Calculated properties

An isolated sheet of Sn2PtS6 was studied in HSE12, where its calculated largest energy gap near the Fermi level equals 2.888 eV and its calculated energy of the lowest unoccupied state relative to the highest occupied state equals 2.888 eV.

In the lab, Cu2HgI4 (I-42m) shows a band gap of 1.96 eV (film, optical measurement). copper mercury iodide [P-42m] was studied in LDA, where its calculated largest energy gap near the Fermi level equals 0.731 eV and its calculated energy of the lowest unoccupied state relative to the highest occupied state equals 0.300 eV.

Within BLYP+D3, CsBiSTe [R3m] is found to have a calculated largest energy gap near the Fermi level of 1.323 eV and a calculated energy of the lowest unoccupied state relative to the highest occupied state of 1.323 eV.

Within optB88-vdW, Zn2Sn2P3Sb [C2] is found to have a calculated largest energy gap near the Fermi level of 0.323 eV and a calculated energy of the lowest unoccupied state relative to the highest occupied state of 0.323 eV.

Within PBEsol, LaCoN3 [P-1] (remark: doubtful) is found to have a calculated largest energy gap near the Fermi level of 0.332 eV.

YScGe2O7 [C2] was studied in DSH, where its calculated largest energy gap near the Fermi level equals 7.720 eV and its calculated energy of the lowest unoccupied state relative to the highest occupied state equals 7.720 eV.

A Pb atom occupying a Cr lattice site (Pb_Cr) in potassium chromium disulfide [R3m] (1 out of 7) was studied in AM05, where its calculated largest energy gap near the Fermi level equals 0.782 eV and its calculated energy of the lowest unoccupied state relative to the highest occupied state equals 0.782 eV.

Experimentally, undoped BP (adamantine, F-43m) has a band gap of 2.0 eV (300 K). Within AM05+U, a Li atom occupying a B lattice site (Li_B) in wurtzite boron phosphide [P63mc] (1 out of 24) is found to have a calculated largest energy gap near the Fermi level of 0.690 eV and a calculated energy of the lowest unoccupied state relative to the highest occupied state of 0.000 eV.

Within GW (G0W0 from r2SCAN), a neutral Ga vacancy (V_Ga) (site 2 of 2) in Mg3Ga2SnO8 [Cm] (28-atom supercell) is found to have a calculated largest energy gap near the Fermi level of 2.071 eV and a calculated energy of the lowest unoccupied state relative to the highest occupied state of 1.266 eV.

An O atom occupying a F lattice site (O_F) (site 2 of 2) in Ag2MnF6 [C2/m] (doped with 8.33% oxygen) was studied in HSE06 (remark: doubtful), where its calculated largest energy gap near the Fermi level equals 1.299 eV.

Within HSE06, a Si atom occupying a P lattice site (Si_P) (site 4 of 5) in In4Al4P5Sb3 [Pm] (1 out of 10) is found to have a calculated largest energy gap near the Fermi level of 0.619 eV and a calculated energy of the lowest unoccupied state relative to the highest occupied state of 0.000 eV.

LiRaFeF6 [P312] was studied in mBEEF, where its calculated largest energy gap near the Fermi level equals 2.843 eV and its calculated energy of the lowest unoccupied state relative to the highest occupied state equals 2.843 eV.

Within DD-r2SCANH, AgNCO [R-3] is found to have a calculated largest energy gap near the Fermi level of 5.695 eV and a calculated energy of the lowest unoccupied state relative to the highest occupied state of 5.695 eV.

A neutral Cu interstitial (Cu_i) in BaSrGa4O8 [P-31m] (42-atom supercell) was studied in vdW-DF3-opt2, where its calculated largest energy gap near the Fermi level equals 1.675 eV and its calculated energy of the lowest unoccupied state relative to the highest occupied state equals 0.000 eV.

B5N2P2As [I-4m2] was studied in GFN1-xTB (tight binding), where its calculated largest energy gap near the Fermi level equals 2.193 eV and its calculated energy of the lowest unoccupied state relative to the highest occupied state equals 2.193 eV.

Measurements on AgCNS (C2/c) find a band gap of 3.4 eV (powder, nanostructure, diffuse reflectance). Within HSE06, a Ge atom occupying a N lattice site (Ge_N) in AgCNS [Pnnm] (1 out of 8) is found to have a calculated largest energy gap near the Fermi level of 1.229 eV, a calculated energy of the lowest unoccupied state relative to the highest occupied state of 1.187 eV, a total spin moment per cell of 1 Bohr magnetons and a highest spin moment of any atom of 0.181 Bohr magnetons.

Within PBEsol, S substituting for O (next to 3 Ni) in Ni3ZnO7 [R-3] (1 in 28) is found to have a calculated largest energy gap near the Fermi level of 0.694 eV and a calculated energy of the lowest unoccupied state relative to the highest occupied state of 0.694 eV.

Within HSE06, a neutral H interstitial in vacancy-ordered double perovskite Rb2HfCl6 [Fm-3m] (36-atom cell) is found to have a calculated largest energy gap near the Fermi level of 4.435 eV, a calculated energy of the lowest unoccupied state relative to the highest occupied state of 0.616 eV, a total spin moment per cell of 1 Bohr magnetons and a highest spin moment of any atom of 0.230 Bohr magnetons.

Within r2SCAN+D3(BJ)-ATM, Pd substituting for Al in YAlO3 [Pnma] (25% Pd) is found to have a calculated largest energy gap near the Fermi level of 3.068 eV and a calculated energy of the lowest unoccupied state relative to the highest occupied state of 1.054 eV.

In4PAsSb2 [P3m1] was studied in r2SCAN0, where its calculated largest energy gap near the Fermi level equals 0.315 eV and its calculated energy of the lowest unoccupied state relative to the highest occupied state equals 0.315 eV.

Within GAM, AgTl2CrCl6 [C2/m] is found to have a calculated largest energy gap near the Fermi level of 0.851 eV and a calculated energy of the lowest unoccupied state relative to the highest occupied state of 0.851 eV.

CdZnS2 [F-43m] was studied in DD-RSH-CAM, where its calculated largest energy gap near the Fermi level equals 3.032 eV and its calculated energy of the lowest unoccupied state relative to the highest occupied state equals 3.032 eV.

Experiment gives undoped GaN (P63mc) a band gap of 3.36 eV (bulk). Within HSE06, an In atom occupying a Ga lattice site (In_Ga) in gallium nitride [P42/mnm] (1 out of 16) is found to have a calculated largest energy gap near the Fermi level of 2.947 eV and a calculated energy of the lowest unoccupied state relative to the highest occupied state of 2.947 eV.

Within PBEsol+D3(BJ), a neutral P vacancy (V_P) (site 4 of 5) in Ga3Al5P5As3 [Cm] (32-atom supercell) (remark: doubtful: the moment doesn't fit the electron count, so bands are partly filled on this k-mesh) is found to have a calculated largest energy gap near the Fermi level of 0.216 eV and a calculated energy of the lowest unoccupied state relative to the highest occupied state of 0.000 eV.

Within PBEsol, a Cd atom occupying a Sc lattice site (Cd_Sc) in scandium aluminate perovskite (1 out of 8) is found to have a calculated largest energy gap near the Fermi level of 4.602 eV and a calculated energy of the lowest unoccupied state relative to the highest occupied state of 0.000 eV.

A neutral Ta vacancy (V_Ta) (6-fold site) in MgTiTa2O8 [C2] (24-atom supercell) was studied in DD-r2SCANH, where its calculated largest energy gap near the Fermi level equals 2.002 eV, its calculated energy of the lowest unoccupied state relative to the highest occupied state equals 0.608 eV, its total spin moment per cell equals 5 Bohr magnetons and its highest spin moment of any atom equals 1.117 Bohr magnetons.

Within HSE06, a neutral P vacancy (V_P) (site 3 of 3) in In5AlP3As3 [P1] (24-atom supercell) is found to have a calculated largest energy gap near the Fermi level of 0.286 eV and a calculated energy of the lowest unoccupied state relative to the highest occupied state of 0.000 eV.

Neutral S on the Se site (S_Se) (site 7 of 7) in Ti2Sn2SSe7 [P3m1] (36-atom supercell) was studied in HSE06+D3(BJ), where its calculated largest energy gap near the Fermi level equals 0.559 eV and its calculated energy of the lowest unoccupied state relative to the highest occupied state equals 0.559 eV.

Experimentally, undoped AgGaS2 (chalcopyrite, I-42d) has a band gap of 2.7 eV (298 K). Within HSE06, a Li atom occupying an Ag lattice site (Li_Ag) in chalcopyrite silver thiogallate [I-42d] (1 out of 8) is found to have a calculated largest energy gap near the Fermi level of 2.412 eV and a calculated energy of the lowest unoccupied state relative to the highest occupied state of 2.412 eV.

Within DD-r2SCANH, a neutral Na vacancy in K2NaI3 [Immm] (30-atom cell) is found to have a calculated largest energy gap near the Fermi level of 5.203 eV and a highest spin moment of any atom of 0.075 Bohr magnetons.

P substituting for Te (site 5 of 5) in Zn8Se3Te5 [P3m1] (1 in 15) was studied in HSE06 (remark: doubtful), where its calculated largest energy gap near the Fermi level equals 1.526 eV.

Within HSE06, a Bi atom occupying a Zn lattice site (Bi_Zn) (site 2 of 2) in Mg5Zn3Se8 [Cmm2] (1 out of 6) is found to have a calculated largest energy gap near the Fermi level of 0.921 eV, a calculated energy of the lowest unoccupied state relative to the highest occupied state of 0.877 eV, a total spin moment per cell of 1 Bohr magnetons and a highest spin moment of any atom of 0.328 Bohr magnetons.